DFT results

Calculations on Ag3Sb (No. 187) with PET-OMAD-S (machine-learned potential) yield a volume of 19.2 Å³ per atom. Measurements on Ag3Sb (Pmm2) find a volume of 18.69 Å³/atom (diffraction).
With DFT (PBEsol), we obtain for Fe3Cu4In (Pmmm) a volume of 12.4 Å³ per atom.
With r2SCAN meta-GGA, we obtain for t-zirconium(IV) oxide (at 5 GPa) a volume of 11.0 Å³ per atom. When ZrO2 (P42/nmc) at ambient pressure is measured, the volume is 11.16 Å³/atom (diffraction).
Calculations on Ti2InC MAX phase (+2.25% uniaxial strain along [11-20]) with PET-MAD-S 1.6 (machine-learned potential) yield a volume of 15.2 Å³ per atom.
With DFT (PBEsol), we obtain for Ba6SiGeO10 (I-42m) (-0.5% biaxial strain in the (110) plane) a volume of 16.7 Å³ per atom.
With PET-OMat-S (machine-learned potential), we obtain for Mn6SiSnC2 (P4/mmm) (-1.2% biaxial strain in the (001) plane) a volume of 10.9 Å³ per atom.
With SevenNet-0 (machine-learned potential), we obtain for LaSrAlTiO6 (F-43m) a volume of 11.6 Å³ per atom.
Calculations on PdCu5 (No. 12) with PET-OMAD-S (machine-learned potential) yield a volume of 12.0 Å³ per atom.
With MACE-MPA-0 (machine-learned potential), we obtain for Zn2HfSnO6 (No. 14) (+3% biaxial strain in the (010) plane) a volume of 11.9 Å³ per atom.
With DFT (PBEsol), we obtain for magnesium monoxide (at 20 GPa) a volume of 8.4 Å³ per atom. Experiment gives MgO (Fm-3m) at ambient pressure a volume of 9.34 Å³/atom (diffraction).
With DFT (PBEsol), we obtain for CrCoCuPb (F-43m) a volume of 14.4 Å³ per atom.
Calculations on rhombohedral aluminium trifluoride with PET-MAD-S 1.6 (machine-learned potential) yield a volume of 10.7 Å³ per atom. In experiments on it, the volume is 10.90 Å³/atom (diffraction).
With PET-MAD-S 1.6 (machine-learned potential), we obtain for Hf3Al3C5 (P63/mmc) (+1% biaxial strain in the (0001) plane) a volume of 12.1 Å³ per atom.
With revPBE+D3(BJ), we obtain for 1T-stannic selenide (No. 164) (+2.4% biaxial strain in the (0001) plane) a volume of 25.1 Å³ per atom. As measured, unstrained SnSe2 (P-3m1) has a volume of 25.64 Å³/atom (diffraction).
Calculations on SiGe (No. 11) (-2% biaxial strain in the (001) plane) with DFT (PBE) yield a volume of 21.4 Å³ per atom.
With MACE-MPA-0 (machine-learned potential), we obtain for CdI2-type palladium ditelluride (at 1.5 GPa) a volume of 24.6 Å³ per atom. When PdTe2 (P-3m1) at ambient pressure is measured, the volume is 23.90 Å³/atom (113 K, diffraction).
Calculations on omega-tungsten diboride (at 8 GPa) with DFT (PBEsol) yield a volume of 8.9 Å³ per atom. Measurements on WB2 (P63/mmc) at ambient pressure find a volume of 8.91 Å³/atom (diffraction).
With r2SCAN meta-GGA, we obtain for SrAl2HfO6 (R32) a volume of 10.2 Å³ per atom.
Calculations on Sn7Si (P3m1) with SevenNet-0 (machine-learned potential) yield a volume of 34.2 Å³ per atom.
Calculations on Ni4Si3Ge (Pm) (-1.5% biaxial strain in the (001) plane) with DFT (PBE) yield a volume of 12.4 Å³ per atom.
Calculations on MgMnOS (No. 8) with MACE-MPA-0 (machine-learned potential) yield a volume of 14.6 Å³ per atom.
With r2SCAN meta-GGA, we obtain for KYZr2O6 (No. 123) a volume of 13.8 Å³ per atom.
Calculations on SbInS2Te (No. 44) with PET-OMat-S (machine-learned potential) yield a volume of 35.6 Å³ per atom.
Calculations on yttrium orthotantalate (No. 44) with PET-OMAD-S (machine-learned potential) yield a volume of 21.7 Å³ per atom. Experimentally, YTaO4 (P2/c) has a volume of 12.25 Å³/atom (diffraction).
Calculations on WVMo2Te8 (P3m1) with DFT-LDA yield a volume of 24.2 Å³ per atom.
With MACE-MPA-0 (machine-learned potential), we obtain for Cd2ZnN2 (No. 139) a volume of 14.9 Å³ per atom.
Calculations on SrPd2As2 (No. 139) (+1% biaxial strain in the (001) plane) with r2SCAN meta-GGA yield a volume of 20.1 Å³ per atom.
With GFN1-xTB (tight binding), we obtain for WMoS2Se2 (No. 6) a volume of 18.0 Å³ per atom.
Calculations on Li12Au4SO11 (No. 38) (+1.5% uniaxial strain along [010]) with PET-MAD-S 1.6 (machine-learned potential) yield a volume of 11.3 Å³ per atom.
With MACE-MPA-0 (machine-learned potential), we obtain for HfZrNb2N4 (No. 47) (+1.5% biaxial strain in the (100) plane) a volume of 11.7 Å³ per atom.
Calculations on NbTaCSi (No. 25) with DFT (PBE) yield a volume of 14.6 Å³ per atom.
With r2SCAN meta-GGA, we obtain for HfZr2N3 (C2/m) a volume of 11.9 Å³ per atom.